Computed values

PBEsol+DMFT run on Mo₄IrCoSi₂ (molybdenum iridium cobalt silicide) in P4̄m2 finished: theoretical VBM–CBM gap = 0.00 eV
GLLB-SC run on Ca₅N₂SeS in Cm finished: conduction-band effective mass = 0.37 m_e
HSE06 hybrid DFT run on intermetallic Gd₂Ni₂In in P4/mbm finished: mean density of states in a window of roughly ±0.2 eV centred on E_F = 0.429 states/eV per atom, spin polarization near the Fermi level = 4.52 %, largest local magnetic moment (spin contribution) = 7.134 Bohr magnetons
r²SCAN-L run on Si₂CGe in Pmc2₁, under biaxial strain of -1.5% in the (100) plane, other dimensions fixed finished: theoretical VBM–CBM gap = 0.00 eV
vdW-DF2 run on intermetallic ZrNi₂In₃ in P6/mmm finished: volume per atom = 20.6 Å3/atom
SCAN+rVV10 run on Mo₃Si₄Ge₂ in C2 (remark: doubtful: the gap is so narrow that the bands may be crossed or inverted) finished: theoretical smallest valence-to-conduction band gap at the same k-point = 0.614 eV
r2SCAN meta-GGA run on intermetallic FeIn₄ in Im3̄m finished: K_0 = 58 GPa
HSE06 hybrid DFT run on SnSb (tin antimonide) in Pmna finished: E_f = 0.14 eV atom⁻¹
MS2 run on 2H delafossite AgAlO₂ finished: conduction-band effective mass = 0.48 m_e
DFT-LDA run on intermetallic MnFeCoNi in I4̄m2, 6 GPa finished: volume per atom = 9.7 Å3/atom
r2SCAN meta-GGA run on InPSTe₂ in Imm2, 2 GPa finished: a-axis lattice constant = 3.906 Å, unit-cell edge length b = 5.739 Å, c-axis lattice parameter = 22.67 Å, ρ = 5.661 g cm⁻³, mean nearest-neighbour distance = 2.694 Å, shortest bond length from S to its first coordination sphere = 2.632 Å
HSEsol run on In₂B₄PSb₅ in P3m1, +1.5% biaxial strain parallel to (0001) finished: mean density of states in a window of roughly ±0.4 eV centred on E_F = 0.271 states/eV per atom
MACE-MPA-0 (machine-learned potential) run on Sc₃Mn₂IrSnGe₂ in Amm2, +4.5% axial strain in the [010] direction finished: volume per atom = 18.1 Å3/atom
PET-OMat-S (machine-learned potential) run on HfTaSi in P-62m finished: lowest ω_opt(Γ) (< 0 if imaginary) = 94.58 cm⁻¹
r²SCAN+D3(BJ)-ATM run on Ti₄C₃O in R3̄m finished: volume per atom = 10.0 Å3/atom
HSE06 hybrid DFT run on C₄H₂N₂Se₄ in P2₁/c, 4.5 GPa finished: theoretical VBM–CBM gap = 0.00 eV
G0W0+BSE run on SiGe₅N₈ in Pm, [001], [010] shear strain component = +5.4% finished: refractive index at 589 nm including excitonic effects = 2.125
LAK run on GaBr₂ (gallium bromide) in C2/m, 6 GPa finished: hole effective mass m_h* harmonically averaged over directions = 0.689 m_e, 50th-percentile optical transition energy = 7.596 eV
GGA-PBEsol run on Ca3GeSe4 in P4/mmm, on the lattice of Ca3SnSe4 finished: G_H = 31.29 GPa, Young's modulus (Voigt–Reuss–Hill average) = 76.02 GPa, elastic tensor component C11 = 86.93 GPa, elastic tensor component C12 = 31.82 GPa, elastic tensor component C13 = 15.44 GPa
DFT-LDA run on MgSn₂O₃ (magnesium tin oxide) in C2/m, -3% biaxial strain parallel to (001) finished: theoretical smallest valence-to-conduction band gap at the same k-point = 1.854 eV
r2SCAN meta-GGA run on InGa2 in I4/mmm, +3% uniaxial strain along [100], other dimensions held (remark: doubtful: the k-mesh, or the interpolation on it, may be too coarse) finished: mean density of states in a window of roughly ±0.2 eV centred on E_F = 0.367 states/eV per atom, avg. Fermi velocity v_F = 12.07 10⁵ m/s, strain energy = 4.653 meV/atom, axial stress under uniaxial loading (tensile positive) = 1.899 GPa
r2SCAN meta-GGA run on intermetallic Y₄Co₃Zn in Pmm2, +0.5% biaxial strain parallel to (010) (remark: doubtful: it relaxed to a cell whose proportions differ from the given one's by over 8%) finished: mean density of states in a window of roughly ±0.2 eV centred on E_F = 0.690 states/eV per atom, spin polarization near the Fermi level = -24.94 %, largest local magnetic moment (spin contribution) = 1.594 Bohr magnetons, strain energy = 0.339 meV/atom, mean biaxial stress (tension positive) = 0.465 GPa
vdW-DF3-opt1 run on Ni5RuAl6 in Cmmm finished: mean density of states in a window of roughly ±0.4 eV centred on E_F = 0.465 states/eV per atom
GGA-PBEsol run on intermetallic NbMoGa₆ in P4/mmm (remark: without LO-TO splitting) finished: highest phonon wavenumber at q = 0 (without LO–TO splitting) = 254 cm⁻¹
GGA-PBEsol run on intermetallic Hg₂InGa₄ in C2/m finished: mean density of states in a window of roughly ±0.2 eV centred on E_F = 0.406 states/eV per atom
MACE-MPA-0 (machine-learned potential) run on CaPt2GaPb in P4/nmm finished: E_f = -0.60 eV atom⁻¹
GGA-PBEsol run on intermetallic ZrV₂ in P6/mmm finished: theoretical VBM–CBM gap = 0.00 eV [expt.: ZrV2 (Fd-3m): band gap 0 eV (a metal, no gap)]
DFT-LDA run on SnBr₂ (tin bromide) in P4₂/mnm finished: theoretical smallest valence-to-conduction band gap at the same k-point = 1.637 eV [expt.: SnBr2 (Pnma): band gap 3.4 eV (powder, 300 K, diffuse reflectance)]
PET-OMat-S (machine-learned potential) run on AgAl₃P₂Se₂ in P4̄m2 finished: G_H = 28.85 GPa, Young's modulus (Voigt–Reuss–Hill average) = 75.29 GPa, elastic tensor component C11 = 111.9 GPa, elastic tensor component C12 = 28.98 GPa, elastic tensor component C13 = 50.26 GPa, elastic tensor component C33 = 96.66 GPa
r2SCAN meta-GGA run on RuCo₂Ni₂Si₁₀ (ruthenium cobalt nickel silicide) in R3m, 3 GPa finished: volume per atom = 12.9 Å3/atom
GGA-PBEsol run on intermetallic CaIn₂Pb in P4/mmm finished: K_0 = 44 GPa
HSE06 hybrid DFT run on AgBiSb₂Te₄ in Pmmm (remark: doubtful) finished: mean density of states in a window of roughly ±0.4 eV centred on E_F = 0.439 states/eV per atom